Simulation summary

| compound | space group | system | method | remark | result | observed |
|---|---|---|---|---|---|---|
| spinel CdCr2O4 | Fd-3m | - | PBEsol | - | density 5.887 g/cm³; mean distance to the nearest neighbour 2.016 Å; lattice constant a 8.585 Å; mean distance from the Cd site to its 4 nearest neighbours 2.144 Å | density 5790 kg/m³, a = 8.589 Å (cubic spinel, single crystal, 10 K, x-ray diffraction) |
| H3 Hf1 V1 | Cmcm, orthorhombic | - | PBE | - | density 8.871 g/cm³; mean distance to the nearest neighbour 1.857 Å; lattice constant a 3.494 Å; lattice constant b 11.13 Å; lattice constant c 4.476 Å; mean distance from the Hf site to its 8 nearest neighbours 2.187 Å | - |
| S4 Sn1 W1 | P3m1, trigonal | - | rev-vdW-DF2 | - | density 5.806 g/cm³; mean distance to the nearest neighbour 2.501 Å; lattice constant a 3.472 Å; lattice constant c 11.80 Å; mean distance from the W site to its 6 nearest neighbours 2.464 Å | - |
| Al1 In2 N3 | I-4m2, tetragonal | - | PBE | - | density 5.883 g/cm³; mean distance to the nearest neighbour 2.056 Å; lattice constant a 3.402 Å; lattice constant c 14.57 Å; mean distance from the N site to its 4 nearest neighbours 2.095 Å | - |
| Al1 Ga3 Sb4 | P3m1, trigonal | - | r2SCAN | - | density 5.168 g/cm³; mean distance to the nearest neighbour 2.659 Å; lattice constant a 4.334 Å; lattice constant c 14.29 Å; mean distance from the Sb site to its 4 nearest neighbours 2.662 Å | - |
| Cs1 K1 | Pm-3m, cubic | under biaxial strain of -2% in the (001) plane | r2SCAN | - | density 1.455 g/cm³; mean distance to the nearest neighbour 5.037 Å; shortest distance from Cs to its first shell of neighbours 5.037 Å; longest distance from Cs to its first shell of neighbours 5.037 Å; strain normal to the (001) plane 4.023 % | - |
| O1 Rb1 | F-43m, cubic | - | r2SCAN | - | density 2.700 g/cm³; mean distance to the nearest neighbour 2.726 Å; lattice constant a 6.296 Å; shortest distance from Rb to another atom 2.726 Å | O1 Rb1 (Immm): density 3.8 g/cm³ |
| Fe3PdPt3Ni5 | Pmmm | - | PBEsol | - | density 12.95 g/cm³; mean distance to the nearest neighbour 2.515 Å; lattice constant a 3.688 Å; lattice constant b 3.702 Å; lattice constant c 10.83 Å; mean distance from the Pd site to its 12 nearest neighbours 2.698 Å | - |
| MnFeCo6 | P4/mmm | - | PBEsol | doubtful | density 9.265 g/cm³; mean distance to the nearest neighbour 2.441 Å; mean distance from the Co site to its 12 nearest neighbours 2.450 Å | - |
| Br1 I1 Tl2 | P4/mmm, tetragonal | - | PBEsol | - | density 6.678 g/cm³; mean distance to the nearest neighbour 3.367 Å; lattice constant a 4.761 Å; lattice constant c 6.753 Å; mean distance from the I site to its 6 nearest neighbours 3.370 Å | - |
| Co1 Ni3 Pt8 | Pm-3m, cubic | - | PBEsol | - | density 16.17 g/cm³; mean distance to the nearest neighbour 2.464 Å; lattice constant a 5.692 Å; mean distance from the Pt site to its 4 nearest neighbours 2.465 Å | - |
| PbSnAs2 | R3m | - | PBE+D3(BJ) | - | density 5.852 g/cm³; mean distance to the nearest neighbour 2.668 Å; lattice constant a 4.177 Å; lattice constant c 26.80 Å; mean distance from the As site to its first shell of neighbours 2.719 Å | - |